Task: estimate the DFT (r2SCAN) result for MoRu (Pmmn).
Answer: density of states within about 0.2 eV of the Fermi level 0.840 states/eV per atom and mean Fermi velocity 4.421 10⁵ m/s

Task: estimate the PBEsol+U+D3(BJ)-ATM result for ZrZn$_6$O$_8$ (Fm$\bar{3}$m).
Answer: lowest optical phonon at the zone centre (negative if imaginary) 58.92 cm⁻¹, mean electronic relative permittivity 4.926, long-wavelength refractive index (mean over directions) 2.220 and birefringence (extraordinary less ordinary index) 0.000

Measurements on SiO2 (P42/mnm) find an optical gap of 8.75 eV (single crystal, 290 K, optical absorption threshold).
Task: estimate the hybrid DFT (HSE06) result for stishovite (SiO2) (P42/mnm).
Answer: calculated smallest direct gap 7.646 eV

Task: estimate the r²SCAN+rVV10 result for Na2NiPd2Se4 (Fmmm).
Answer: formation energy -0.62 eV/atom

Task: estimate the DFT-PBEsol result for Pb$_2$BaN$_2$ (P$\bar{3}$m1).
Answer: volume 21.5 Å³/atom

Task: estimate the hybrid DFT (HSE06) result for VLiI$_3$ (P6$_3$/mmc) (remark: not the ground state).
Answer: magnetic moment 0.60 μB/atom

Q: What does DFT (r2SCAN) give for MoGeSi (I4mm)?
A: The density of states within about 0.2 eV of the Fermi level is 0.083 states/eV per atom, the Drude plasma energy (mean over directions) is 2.166 eV, the Drude plasma energy (in the basal plane) is 2.043 eV, the Drude plasma energy (along c) is 2.392 eV, the resistivity times mean free path, ρλ (mean over directions) is 63.06 10⁻¹⁶ Ω m² and the resistivity times mean free path, ρλ (in the basal plane) is 67.34 10⁻¹⁶ Ω m².

Q: What does DFT (r2SCAN) give for AlAgF$_6$ (R$\bar{3}$)?
A: The density is 4.375 g/cm³, the mean distance to the nearest neighbour is 1.843 Å, the lattice constant a is 4.918 Å, the lattice constant c is 13.53 Å and the mean distance from the Ag site to its 6 nearest neighbours is 2.089 Å.

Q: What does DFT (r2SCAN) give for Na$_2$Mg$_2$PBi (P4mm)?
A: The electron effective mass is 0.17 m_e.

Q: What does DFT-PBEsol give for ScIn2N3 (P-3m1) (-2.25% biaxial strain in the (0001) plane) (remark: doubtful)?
A: The mean electronic relative permittivity is 9.310 and the long-wavelength refractive index (mean over directions) is 3.051.

Task: estimate the HSE06+D3 result for GaBr2I (P-1) (at 4 GPa).
Answer: lattice constant a 6.517 Å, lattice constant b 6.509 Å, lattice constant c 7.286 Å, density 5.109 g/cm³, mean distance to the nearest neighbour 2.346 Å and shortest distance from Ga to its first shell of neighbours 2.263 Å

Q: What does DFT-PBEsol give for AgAl5 (Pmmm)?
A: The volume is 16.3 Å³/atom.

Task: estimate the DD-RSH-CAM result for Zn$_3$CdSSe$_3$ (P3m1).
Answer: calculated band gap 2.37 eV

Task: estimate the hybrid DFT (HSE06) result for InRu$_3$V$_2$ (P4/mmm).
Answer: volume 14.4 Å³/atom

Q: What does DFT (r2SCAN) give for Sr$_4$GeTeI$_2$ (P2/m) (-1.5% uniaxial deformation along [100])?
A: The volume is 38.6 Å³/atom.

Task: estimate the DFT (LDA) result for PdPtLa$_2$P$_2$ (P$\bar{6}$m2) (+1% equibiaxial strain in (0001)).
Answer: density of states within about 0.2 eV of the Fermi level 0.327 states/eV per atom, energy relative to the unstrained cell 2.520 meV/atom and mean in-plane stress, positive in tension 2.437 GPa

Task: estimate the DFT (r2SCAN) result for Al$_3$CuSc$_3$Ge$_2$ (P$\bar{6}$2m).
Answer: formation energy -0.70 eV/atom

Q: What does AM05 give for Cd$_5$S$_3$Se$_2$ (R$\bar{3}$m)?
A: The density of states within about 0.2 eV of the Fermi level is 0.135 states/eV per atom.

Task: estimate the DFT-PBEsol result for CuCoWTi (Pmmm) (+1% uniaxial deformation along [001]).
Answer: density of states within about 0.2 eV of the Fermi level 0.877 states/eV per atom, mean Fermi velocity 3.817 10⁵ m/s, energy relative to the unstrained cell 0.471 meV/atom and uniaxial stress, positive in tension 1.466 GPa

Task: estimate the hybrid DFT (HSE06) result for Ga$_5$InP$_5$Sb (P3m1).
Answer: calculated band gap 0.49 eV

Task: estimate the r²SCAN+D3(BJ) result for LuGaAl2O6 (R3m).
Answer: volume 10.4 Å³/atom

Q: What does vdW-DF-cx give for Zn$_4$Ag$_2$Au$_4$SrBa (C2/m) (at 3 gigapascals)?
A: The density of states within about 0.4 eV of the Fermi level is 0.358 states/eV per atom.

Q: What does SevenNet-0 (machine-learned potential) give for AlCuCsF$_6$ (C2)?
A: The shear modulus (Hill average) is 11.58 GPa, the Young's modulus (Hill average) is 30.79 GPa, the Poisson's ratio (Hill average) is 0.330, the longitudinal speed of sound in a polycrystal is 3.561 km/s, the transverse speed of sound in a polycrystal is 1.794 km/s and the elastic Debye temperature is 231.5 K.

Task: estimate the MS1 result for MgAgF4 (P21/c).
Answer: formation energy -2.29 eV/atom

Task: estimate the DFT-PBEsol result for Zn$_5$S$_2$SeTe$_2$ (Cm) (remark: doubtful).
Answer: hole mass (harmonic mean over directions) 0.240 m_e

Task: estimate the PET-OMat-S (machine-learned potential) result for IrSrGe$_3$ (I4mm) (remark: without LO-TO splitting).
Answer: highest zone-center phonon 227 cm-1

Q: What does DFT-PBEsol give for Zn$_3$CdMgS$_5$ (R3m) (+2% uniaxial deformation along [1$\bar{1}$00])?
A: The energy relative to the unstrained cell is 1.866 meV/atom and the uniaxial stress, positive in tension is 1.445 GPa.

Q: What does DFT-PBEsol give for PdTl2F6 (Fm-3m) (-1.5% uniaxial strain along [110])?
A: The lowest optical phonon at the zone centre (negative if imaginary) is 38.75 cm⁻¹, the mean electronic relative permittivity is 3.148 and the long-wavelength refractive index (mean over directions) is 1.774.

Q: What does HISS give for Al$_7$N$_2$P$_5$ (R3m) (lattice parameters set to Ga$_7$N$_2$P$_5$ values)?
A: The calculated smallest direct gap is 1.525 eV.

Q: What does DFT-PBEsol give for Au$_2$Pd$_3$V (Cmmm) (remark: not the ground state)?
A: The density of states within about 0.2 eV of the Fermi level is 0.893 states/eV per atom, the spin polarisation near the Fermi level is 41.94 %, the shear modulus (Hill average) is 72.00 GPa, the Young's modulus (Hill average) is 191.7 GPa, the largest spin moment on one atom is 1.234 μB and the Poisson's ratio (Hill average) is 0.331.

Q: What does DFT-PBEsol give for Pb$_2$K$_2$S$_3$ (C2/m)?
A: The volume is 32.2 Å³/atom.

Q: What does DFT (r2SCAN) give for ZnAgAu$_2$Ti$_2$Mg$_2$ (P$\bar{4}$m2)?
A: The volume is 16.8 Å³/atom.